{"compound": "Cu3AgI4", "space_group": "P-43m", "method": "PET-OMAD-S+D3(BJ) (machine-learned potential)", "heat of formation [eV atom⁻¹]": -0.30}
{"compound": "RuFe2Pt", "space_group": "P4/mmm, tetragonal", "system": "+1% (001) biaxial strain, out-of-plane dimension fixed", "method": "GGA-PBEsol", "mean nearest-neighbour distance [Å]": 2.609, "minimum first-shell distance around Fe [Å]": 2.609, "longest Fe–neighbour distance in the first coordination sphere [Å]": 2.734}
{"compound": "Pb2SnNb3O9", "space_group": "P-3m1, trigonal", "method": "SevenNet-0 (machine-learned potential)", "mean atomic volume [Å3/atom]": 13.9}
{"compound": "Sr3Ru2SnO9", "space_group": "P4/mmm", "system": "-1% biaxial strain in the (110) plane", "method": "GGA-PBE", "remark": "doubtful", "electronic DOS in a window of about ±0.4 eV centered on the Fermi energy [states/eV per atom]": 0.310}
{"compound": "HfZr2TiSi4", "space_group": "Pm", "system": "+1% biaxial strain in the (001) plane", "method": "GGA-PBE", "electronic DOS in a window of about ±0.2 eV centered on the Fermi energy [states/eV per atom]": 0.282, "strain energy [meV per atom]": 2.656, "half-trace of the in-plane stress tensor (compression negative) [GPa]": 2.593}
{"compound": "ZnVCrO4", "space_group": "Imma, orthorhombic", "method": "PBE+U", "mean atomic volume [Å3/atom]": 11.1}
{"compound": "CdZnO2", "space_group": "P-4m2", "system": "+4.5% shear strain between [110] and [001]", "method": "WC", "lowest optical phonon frequency at Γ (imaginary shown as negative) [1/cm]": 82.58}
{"compound": "CoPtAl2", "space_group": "P4/mmm, tetragonal", "method": "GGA-PBE", "a-axis lattice constant [Å]": 3.002, "c-axis lattice parameter [Å]": 5.898, "crystallographic density Dx [g/cm3]": 9.619, "mean nearest-neighbour distance [Å]": 2.551, "minimum first-shell distance around Co [Å]": 2.515, "longest Co–neighbour distance in the first coordination sphere [Å]": 2.515}
{"compound": "ZnO (zinc oxide)", "space_group": "F-43m, cubic", "system": "+3% strain along the [111] axis, no transverse cell relaxation", "method": "GW (G₀W₀@LDA)", "calculated bandgap energy [eV]": 2.02, "measured": "unstrained ZnO (zinc blende, F-43m): band gap = 3.27 eV"}
{"compound": "MnNiAs2", "space_group": "P-3m1", "method": "GGA-PBE", "remark": "not the ground state", "heat of formation [eV atom⁻¹]": -0.27}
{"compound": "SrAgBi", "space_group": "P6_3/mmc, hexagonal", "system": "shear strain of +1.12% between the [11-20] and [0001] directions", "method": "DFT-LDA", "strain energy [meV per atom]": 0.289, "tangential stress [GPa]": 0.297}
{"compound": "YSc2Al2N5", "space_group": "R-3m, rhombohedral", "method": "PET-MAD-S 1.6 (machine-learned potential)", "lowest optical phonon frequency at Γ (imaginary shown as negative) [1/cm]": 104.3}
{"compound": "wurtzite cadmium sulfide", "space_group": "P6_3mc, hexagonal", "method": "WC", "CBM effective mass [m₀]": 0.12, "measured": "electron mass = 0.2 m_e (0 K)"}
{"compound": "In3AlN4", "space_group": "Cm, monoclinic", "method": "PET-OMat-S (machine-learned potential)", "lowest optical phonon frequency at Γ (imaginary shown as negative) [1/cm]": 90.44}
{"compound": "VIrSi2", "space_group": "Pmc2_1, orthorhombic", "system": "-1% isotropic strain within the (001) plane", "method": "PET-MAD-S 1.6 (machine-learned potential)", "mean atomic volume [Å3/atom]": 13.2}
{"compound": "ScGe2TaO6", "space_group": "Pmm2, orthorhombic", "method": "SevenNet-0 (machine-learned potential)", "mean atomic volume [Å3/atom]": 13.7}
{"compound": "BiSbSe2Te", "space_group": "R3m, rhombohedral", "method": "DFT-LDA", "bulk modulus B [GPa]": 47, "measured": "BiSbSe2Te (alloy, R-3m): bulk modulus = 46.5 GPa (high-pressure X-ray diffraction)"}
{"compound": "Zr2CoAsP", "space_group": "P6_3/mmc, hexagonal", "method": "GGA-PBE", "a-axis lattice constant [Å]": 3.959, "c-axis lattice parameter [Å]": 12.36}
{"compound": "AlGa3Sb4", "space_group": "P3m1, trigonal", "system": "under 6 GPa pressure", "method": "r2SCAN0", "calculated bandgap energy [eV]": 1.92}
{"compound": "TiTaGe2Si2", "space_group": "C2, monoclinic", "method": "GGA-PBE", "remark": "doubtful: it includes the strain energy of another functional's geometry", "heat of formation [eV atom⁻¹]": -0.36}
{"compound": "LiV8GaO16", "space_group": "P-1, triclinic", "method": "PBE+U", "a-axis lattice constant [Å]": 5.945, "unit-cell parameter b [Å]": 5.991, "c-axis lattice parameter [Å]": 8.538}
{"compound": "Ba2ZrTiO6", "space_group": "P4/mmm, tetragonal", "system": "uniaxial [100] strain of -1.2%", "method": "PET-OMAD-S (machine-learned potential)", "mean atomic volume [Å3/atom]": 13.5}
{"compound": "Al3P2As", "space_group": "P-3m1", "method": "GGA-PBEsol", "lowest optical phonon frequency at Γ (imaginary shown as negative) [1/cm]": 107.7}
{"compound": "Zr3Ge3N8", "space_group": "R3, rhombohedral", "system": "+0.8% isotropic strain within the (0001) plane", "method": "SevenNet-l3i5 (machine-learned potential)", "remark": "doubtful: it relaxed to a cell whose proportions differ from the given one's by over 8%", "mean atomic volume [Å3/atom]": 13.0}